orthorhombic CGe3Si6 (space group Imm2) by HSE06 => calculated smallest direct gap 0.593 eV
monoclinic ordered Cd0.125Hg0.125Zn0.75Te (space group Cm), ε_[010] = +3%, uniaxial by HSE06 => calculated smallest direct gap 1.424 eV
KLiWO4 (space group I-4) by evGW0@r2SCAN => calculated smallest direct gap 7.672 eV
trigonal GeMgO6Zn4 (space group P3) by HSE06 => calculated smallest direct gap 3.076 eV
NbVO5 (space group P4/nmm), +2% uniaxial strain along [001] by GW (G0W0 from r2SCAN) => calculated smallest direct gap 3.269 eV
rhombohedral GaP (space group R-3m) by PBE0@PBE => calculated smallest direct gap 2.560 eV; vs lab value: GaP (phase not stated): smallest direct gap 2.77 eV (4 K)
triclinic Br5ClCsInPb (space group P1), pressure: 3 GPa by PBEsol => calculated smallest direct gap 2.456 eV
monoclinic S5Ta2 (space group C2/c) by r2SCAN0 => calculated smallest direct gap 1.888 eV
tetragonal GeS2 (space group P42/nmc), ε_[001] = +1%, uniaxial by rVV10 => calculated smallest direct gap 0.946 eV
monoclinic ordered Mg0.5Zn0.375Cd0.125Se (space group C2) by TM => calculated smallest direct gap 2.046 eV
PS3F (space group Pc) by rev-vdW-DF2 => calculated smallest direct gap 1.991 eV
Ba2BiTaO6 (space group R-3), at 3 GPa by HSE06@PBE => calculated smallest direct gap 3.618 eV; vs lab value: Ba2BiTaO6 (R-3): band gap 3.2 eV (film, 40 nm, optical absorption)
orthorhombic BeMg2SSe2 (space group Imm2) by r2SCAN => calculated smallest direct gap 3.411 eV
GeC (space group P3m1), at 6 GPa by HSE06 => calculated smallest direct gap 4.375 eV
Hg2MgSeTe2 (space group P3m1), on the lattice of Hg2CdSeTe2 by TASK => calculated smallest direct gap 0.743 eV
monoclinic C8H4N2 (space group P21/c), pressure: 1.5 GPa by rVV10 => calculated smallest direct gap 2.868 eV
monoclinic AsP3S6 (space group P21/m) by HSE06+D3(BJ) => calculated smallest direct gap 1.224 eV
Hg2Zn2SeTe3 (space group P-4m2) by PBEsol0 => calculated smallest direct gap 1.256 eV, median energy of the optical transitions 5.077 eV
LiAgCrO4 (space group I-4) by RS-DDH => calculated smallest direct gap 4.060 eV, median energy of the optical transitions 7.601 eV
tetragonal GeO6Sn2Zn3 (space group P4mm) by SCAN+rVV10 => calculated smallest direct gap 2.211 eV
Cd4SeTeS2 (space group Amm2), +1.6% biaxial strain in the (100) plane, other dimensions held by r2SCAN => calculated smallest direct gap 0.631 eV
rhombohedral CdPb2S4Sn (space group R3m) by HSE06 => calculated smallest direct gap 0.888 eV
Sr3MoO6 (space group C2/m), -0.75% uniaxial strain along [010] by HSE06 => calculated smallest direct gap 3.873 eV, energy relative to the unstrained cell 0.386 meV/atom, uniaxial stress, positive in tension -0.957 GPa
BaGeAs2O8 (space group C2/m) by HSE12 => calculated smallest direct gap 5.620 eV, median energy of the optical transitions 12.90 eV